Simulation summary

- tetragonal Br1 Cl1 Li6 O2 in P4/mmm, (1,1) superlattice: LDA volume 11.4 Å³ per atom
- tetragonal ordered GaAs0.5P0.5 in P-4m2, (2,2) superlattice: PBE volume 22.2 Å³ per atom
- trigonal Co1 Ni1 Te4 in P-3m1, (2,2) superlattice: AM05 volume 22.3 Å³ per atom
- tetragonal Al1 La2 O6 Sc1 in P4/mmm, (2,2) superlattice: SevenNet-0 (machine-learned potential) volume 12.3 Å³ per atom
- orthorhombic I2 S1 Sb2 Se1 in Pmn2_1: PBE+D3(BJ) volume 29.8 Å³ per atom
- tetragonal Al2 Cs1 F8 K1 in P-4m2, (2,2) superlattice: PET-MAD-S 1.6 (machine-learned potential) volume 17.4 Å³ per atom
- tetragonal Ag1 K1 O6 Ta2 in P4/mmm, (1,1) superlattice: PBEsol volume 12.5 Å³ per atom
- cubic Laves phase HfNi2: MACE-MPA-0 (machine-learned potential) volume 13.9 Å³ per atom; vs experiment: volume 13.72 Å³/atom (diffraction)
- hexagonal Cs1 S3 Ta1 in P6_3mc: PBEsol volume 27.0 Å³ per atom
- monoclinic Cd3 S2 Se2 Zn1 in Pm: Stillinger-Weber (force field) volume 24.9 Å³ per atom
- orthorhombic O4 Sn1 Ti1 in Cmmm, (1,1) superlattice: PBEsol volume 11.3 Å³ per atom
- orthorhombic Cd1 Hg1 S1 Se1 in P222, (2,2) superlattice: PBE volume 28.4 Å³ per atom
- cubic Nb1 W1 in Pm-3m, (1,1) superlattice: PBE volume 17.0 Å³ per atom
- tetragonal NbN (niobium nitride) in I4_1md: PBEsol volume 10.6 Å³ per atom; vs experiment: NbN (Fm-3m): volume 10.52 Å³/atom (diffraction)
- monoclinic As2 Co1 Mn1 P2 in P2, (2,2) superlattice: SevenNet-0 (machine-learned potential) (remark: doubtful: it relaxed to a cell whose proportions differ from the given one's by over 8%) volume 14.5 Å³ per atom
- orthorhombic C2 N2 Nb1 Ta1 W2 in Pmm2, (3,3) superlattice: PBEsol volume 10.5 Å³ per atom